[DFT-r2SCAN] thoreaulite (SnTa2O6): theoretical E_gap = 2.45 eV
[DFT-HSE06] Al(SO4)F (space group Pna21): theoretical E_gap = 8.46 eV
[DFT-PBE] NbPt3 (space group P63/mmc): theoretical E_gap = 0.00 eV
[DD-r2SCANH with spin-orbit coupling] Cs2TiO3 (space group Cmcm): theoretical E_gap = 6.35 eV
[r2SCAN+rVV10] AcSn2Br7 (space group P21): theoretical E_gap = 2.30 eV
[DFT-HSE06] RbInSn2Br6 (space group Pmc21): theoretical E_gap = 2.04 eV
[DFT-HSE06] Cs2LiLaBi2 (space group P-4m2): theoretical E_gap = 1.60 eV
[DFT-PBE] Co2NbGa (space group Fm-3m): theoretical E_gap = 0.00 eV
[DFT-HSE06] Nb2O5 (space group C2/m): theoretical E_gap = 4.08 eV [lab value: Nb2O5 (amorphous): band gap 3.4 eV]
[DFT-HSE06] AuCl (space group Cmcm): theoretical E_gap = 3.49 eV
[DFT-r2SCAN] Sc2RhSi2 (space group C2/m): theoretical E_gap = 0.00 eV
[DD-RSH-CAM with spin-orbit coupling] ordered Mg0.5Cd0.5S (space group F-43m): theoretical E_gap = 3.79 eV
[DFT-r2SCAN] LiFePdF6 (space group R3): theoretical E_gap = 2.16 eV
[HSEsol] NaLi4GaS4 (space group I-4): theoretical E_gap = 3.86 eV
[GW (G0W0@HSE06)] BaNH (space group I4mm): theoretical E_gap = 3.47 eV
[DFT-HSE06] Ba2NiSi2 (space group Cmcm): theoretical E_gap = 0.23 eV
[DFT-r2SCAN] Ra2Mn2O5 (space group I4/mmm): theoretical E_gap = 1.00 eV
[DFT-r2SCAN] K3LaBi2 (space group Ibam): theoretical E_gap = 1.02 eV
[DFT-r2SCAN] Ba4Zr5O14 (space group Cmmm): theoretical E_gap = 3.51 eV
[DFT-PBE] ZrTaW (space group Imma): theoretical E_gap = 0.00 eV
[DFT-r2SCAN] TaTcO4 (space group P-1): theoretical E_gap = 0.00 eV
[DFT-r2SCAN] TlFe2S3 (space group Cmcm): theoretical E_gap = 1.20 eV
[DFT-HSE06] NiMnF6 (space group R-3): theoretical E_gap = 3.77 eV
[DFT-HSE06] CsCuZrS3 (space group Cmcm): theoretical E_gap = 1.50 eV [lab value: band gap 1.42 eV (diffuse reflectance)]